First-principles data

Ba3CdP2O [P4/mmm] / PBE / unit cell dimension a 4.600 angstrom / unit-cell parameter c 10.85 angstrom / mass density 4.356 g cm⁻³ / avg. NN distance r$_{NN}$ 2.576 angstrom
tetradymite-type Sb$_{2}$SeTe$_{2}$, (0001)-plane biaxial strain: +1.5% / PBE+D3(BJ) / unit cell dimension a 4.251 angstrom / unit-cell parameter c 28.83 angstrom / mass density 6.380 g cm⁻³ / avg. NN distance r$_{NN}$ 3.001 angstrom / shortest Te–neighbor distance in the first coordination shell 2.999 angstrom / longest Te bond length in the first coordination shell 2.999 angstrom; vs expt.: unstrained Sb2SeTe2 (rhombohedral tetradymite, R-3m): a = 4.178, c = 29.896 Å (300 K, hexagonal setting, powder XRD)